- YPtAs [P63/mmc]: DFT (r2SCAN) mean linear CTE at 300 K 10.8 ×10⁻⁶ K⁻¹, linear thermal expansivity α averaged over the range 300–1000 K 11.2 ×10⁻⁶ K⁻¹, fully quasi-harmonic thermal expansion coefficient at 300 K 11.5 ×10⁻⁶ K⁻¹, electronic component α_e of the coefficient of thermal expansion 0.2 ×10⁻⁶ K⁻¹, Grüneisen parameter γ at 300 K 1.83, thermal pressure coefficient γ_V at 300 K 3.6 MPa/K
- tetragonal Sc4Ge2O [I4/mmm, tetragonal]: DFT (r2SCAN) mean linear CTE at 300 K 13.5 ×10⁻⁶ K⁻¹, Grüneisen parameter γ at 300 K 1.94, thermal pressure coefficient γ_V at 300 K 4.1 MPa/K, relative volume increase due to zero-point motion 0.58 % of volume, mean atomic volume V_at (T = 300 K) 18.39 A^3/atom, theoretical density at a temperature of 300 K 4.40 g/cm^3
- hexagonal GaSr6N5 [P63/mcm, hexagonal]: DFT (r2SCAN) mean linear CTE at 300 K 12.1 ×10⁻⁶ K⁻¹, linear thermal expansivity α averaged over the range 300–1000 K 13.1 ×10⁻⁶ K⁻¹, fully quasi-harmonic thermal expansion coefficient at 300 K 12.8 ×10⁻⁶ K⁻¹, Grüneisen parameter γ at 300 K 1.36, thermal pressure coefficient γ_V at 300 K 2.4 MPa/K, relative volume increase due to zero-point motion 0.62 % of volume
- YBiO3 [R3c]: DFT (r2SCAN) mean linear CTE at 300 K 2.1 ×10⁻⁶ K⁻¹, linear thermal expansivity α averaged over the range 300–1000 K 1.6 ×10⁻⁶ K⁻¹, fully quasi-harmonic thermal expansion coefficient at 300 K 2.2 ×10⁻⁶ K⁻¹, Grüneisen parameter γ at 300 K 0.14, thermal pressure coefficient γ_V at 300 K 0.30 MPa/K, relative volume increase due to zero-point motion -0.19 % of volume
- orthorhombic Mn3B4 [Immm, orthorhombic]: DFT (r2SCAN) mean linear CTE at 300 K 7.3 ×10⁻⁶ K⁻¹, linear thermal expansivity α averaged over the range 300–1000 K 9.3 ×10⁻⁶ K⁻¹, fully quasi-harmonic thermal expansion coefficient at 300 K 7.5 ×10⁻⁶ K⁻¹, Grüneisen parameter γ at 300 K 1.41, thermal pressure coefficient γ_V at 300 K 4.9 MPa/K, relative volume increase due to zero-point motion 1.00 % of volume
- Y2FeC4 [Ibam]: DFT (r2SCAN) mean linear CTE at 300 K 7.1 ×10⁻⁶ K⁻¹, linear thermal expansivity α averaged over the range 300–1000 K 8.3 ×10⁻⁶ K⁻¹, fully quasi-harmonic thermal expansion coefficient at 300 K 7.3 ×10⁻⁶ K⁻¹, Grüneisen parameter γ at 300 K 1.32, thermal pressure coefficient γ_V at 300 K 3.0 MPa/K, relative volume increase due to zero-point motion 0.71 % of volume
- SrPtIn2 [Cmcm]: DFT (r2SCAN) mean linear CTE at 300 K 15.4 ×10⁻⁶ K⁻¹, fully quasi-harmonic thermal expansion coefficient at 300 K 17.0 ×10⁻⁶ K⁻¹, electronic component α_e of the coefficient of thermal expansion 0.1 ×10⁻⁶ K⁻¹, Grüneisen parameter γ at 300 K 1.54, thermal pressure coefficient γ_V at 300 K 2.6 MPa/K, relative volume increase due to zero-point motion 0.34 % of volume
- beta-SiB3: DFT (r2SCAN) mean linear CTE at 300 K 3.6 ×10⁻⁶ K⁻¹, linear thermal expansivity α averaged over the range 300–1000 K 5.8 ×10⁻⁶ K⁻¹, fully quasi-harmonic thermal expansion coefficient at 300 K 3.7 ×10⁻⁶ K⁻¹, Grüneisen parameter γ at 300 K 0.80, thermal pressure coefficient γ_V at 300 K 1.7 MPa/K, relative volume increase due to zero-point motion 1.01 % of volume
- ε-V4Ag2O11: DFT (r2SCAN) mean linear CTE at 300 K 17.7 ×10⁻⁶ K⁻¹, fully quasi-harmonic thermal expansion coefficient at 300 K 19.9 ×10⁻⁶ K⁻¹, Grüneisen parameter γ at 300 K 1.50, thermal pressure coefficient γ_V at 300 K 3.9 MPa/K, relative volume increase due to zero-point motion 0.78 % of volume, mean atomic volume V_at (T = 300 K) 12.20 A^3/atom [experiment: volume 12.13 Å³/atom (diffraction)]
- cubic Rh2As [Fm-3m, cubic]: DFT (r2SCAN) mean linear CTE at 300 K 8.3 ×10⁻⁶ K⁻¹, linear thermal expansivity α averaged over the range 300–1000 K 8.9 ×10⁻⁶ K⁻¹, fully quasi-harmonic thermal expansion coefficient at 300 K 8.7 ×10⁻⁶ K⁻¹, electronic component α_e of the coefficient of thermal expansion 0.1 ×10⁻⁶ K⁻¹, Grüneisen parameter γ at 300 K 2.03, thermal pressure coefficient γ_V at 300 K 5.1 MPa/K
- cubic Al2Nb3C [P4132, cubic]: DFT (r2SCAN) mean linear CTE at 300 K 6.3 ×10⁻⁶ K⁻¹, linear thermal expansivity α averaged over the range 300–1000 K 7.2 ×10⁻⁶ K⁻¹, fully quasi-harmonic thermal expansion coefficient at 300 K 6.5 ×10⁻⁶ K⁻¹, electronic component α_e of the coefficient of thermal expansion 0.1 ×10⁻⁶ K⁻¹, Grüneisen parameter γ at 300 K 1.57, thermal pressure coefficient γ_V at 300 K 3.7 MPa/K
- cubic Al18Ta2Mg3 [Fd-3m, cubic]: DFT (r2SCAN) mean linear CTE at 300 K 13.3 ×10⁻⁶ K⁻¹, linear thermal expansivity α averaged over the range 300–1000 K 14.3 ×10⁻⁶ K⁻¹, fully quasi-harmonic thermal expansion coefficient at 300 K 14.2 ×10⁻⁶ K⁻¹, Grüneisen parameter γ at 300 K 1.68, thermal pressure coefficient γ_V at 300 K 3.6 MPa/K, relative volume increase due to zero-point motion 0.69 % of volume
- monoclinic MnSiO3 [P21/c, monoclinic]: r2SCAN+U mean linear CTE at 300 K 9.0 ×10⁻⁶ K⁻¹, linear thermal expansivity α averaged over the range 300–1000 K 10.1 ×10⁻⁶ K⁻¹, fully quasi-harmonic thermal expansion coefficient at 300 K 9.4 ×10⁻⁶ K⁻¹, Grüneisen parameter γ at 300 K 0.74, thermal pressure coefficient γ_V at 300 K 1.8 MPa/K, relative volume increase due to zero-point motion 0.68 % of volume
- 2H-NbSe2 [P63/mmc, hexagonal]: r2SCAN+rVV10 mean linear CTE at 300 K 8.4 ×10⁻⁶ K⁻¹, linear thermal expansivity α averaged over the range 300–1000 K 7.8 ×10⁻⁶ K⁻¹, fully quasi-harmonic thermal expansion coefficient at 300 K 8.9 ×10⁻⁶ K⁻¹, electronic component α_e of the coefficient of thermal expansion -0.7 ×10⁻⁶ K⁻¹, Grüneisen parameter γ at 300 K 0.46, thermal pressure coefficient γ_V at 300 K 0.82 MPa/K
- triclinic CrCaP2O7 [P-1, triclinic]: r2SCAN+U mean linear CTE at 300 K 9.7 ×10⁻⁶ K⁻¹, linear thermal expansivity α averaged over the range 300–1000 K 10.9 ×10⁻⁶ K⁻¹, fully quasi-harmonic thermal expansion coefficient at 300 K 10.5 ×10⁻⁶ K⁻¹, Grüneisen parameter γ at 300 K 0.85, thermal pressure coefficient γ_V at 300 K 1.9 MPa/K, relative volume increase due to zero-point motion 0.76 % of volume
- orthorhombic HfGe2 [Cmcm, orthorhombic]: DFT (r2SCAN) mean linear CTE at 300 K 10.3 ×10⁻⁶ K⁻¹, linear thermal expansivity α averaged over the range 300–1000 K 10.7 ×10⁻⁶ K⁻¹, fully quasi-harmonic thermal expansion coefficient at 300 K 10.9 ×10⁻⁶ K⁻¹, electronic component α_e of the coefficient of thermal expansion 0.1 ×10⁻⁶ K⁻¹, Grüneisen parameter γ at 300 K 1.64, thermal pressure coefficient γ_V at 300 K 3.6 MPa/K